DFT results

| crystal | symmetry | case | method | remark | result | expt. |
|---|---|---|---|---|---|---|
| antiperovskite Co3InN | - | - | PBE | - | formation energy -0.05 eV/atom | - |
| SbVP2Cl2 | P-6m2 | - | LDA | - | density of states within about 0.2 eV of the Fermi level 0.543 states/eV per atom | - |
| α-NaVO3 | C2/c | -1% biaxial strain in the (001) plane | PBE | - | longest distance from Na to its first shell of neighbours 2.675 Å; strain normal to the (001) plane 0.452 % | - |
| Hf2WMo2C5 | R-3m | -2% equibiaxial strain in (0001) | PET-OMat-S (machine-learned potential) | - | energy relative to the unstrained cell 14.23 meV/atom; mean in-plane stress, positive in tension -10.40 GPa | - |
| ordered Sc0.5In0.5N | P4/mmm | +3% uniaxial strain parallel to [001] | PBE+D3(BJ)-ATM | - | volume 12.2 Å³/atom | - |
| ordered Sn0.2Si0.8C | P3m1 | - | HSE06@PBE | - | theoretical smallest direct gap 3.518 eV | - |
| NiAs-type titanium monotelluride | - | - | PBE | doubtful | mean Fermi velocity 2.047 10⁵ m/s | - |
| TaMoC2 | P4/mmm | on the lattice of TaNbC2 | PBE | - | density of states within about 0.2 eV of the Fermi level 0.477 states/eV per atom; mean Fermi velocity 6.707 10⁵ m/s | - |
| PdPtAsI | - | sheet, isotropic in-plane strain of +1% | PBEsol | - | density of states within about 0.2 eV of the Fermi level 0.388 states/eV per atom; energy relative to the unstrained cell 2.331 meV/atom; mean in-plane stress, positive in tension 1.186 N/m | - |
| ordered IrGe0.25Si0.75 | Pm | - | MACE-MPA-0 (machine-learned potential) | - | lowest optical phonon at the zone centre (negative if imaginary) 64.17 cm⁻¹ | - |
| Li3Co2NiO6 | C2/m | +1.6% (001) biaxial strain, out-of-plane dimension fixed | r2SCAN | - | magnetic moment 0.08 μB/atom | - |
| Mg3Au | P6_3/mmc | -1.6% equibiaxial strain in (0001) | PBEsol | - | volume 19.4 Å³/atom | unstrained Mg3Au (P63/mmc): volume = 19.72 Å³/atom (diffraction) |
| Ni2Al5 | R-3m | +1.6% biaxial strain in the (0001) plane | PET-OMat-S (machine-learned potential) | - | energy relative to the unstrained cell 4.601 meV/atom; mean in-plane stress, positive in tension 3.175 GPa | - |
| K3MgNi2F9 | P4/mmm | - | PBE+U | - | magnetic moment 0.00 μB/atom | - |
| TaVC2 | P4/mmm | - | SevenNet-0 (machine-learned potential) | - | bulk modulus 328 GPa | - |
| Mo3ReS4Se4 | P3m1 | - | GFN1-xTB (tight binding) | doubtful: it relaxed to a cell whose proportions differ from the given one's by over 8%; without LO-TO splitting | highest zone-center phonon 367 cm-1 | - |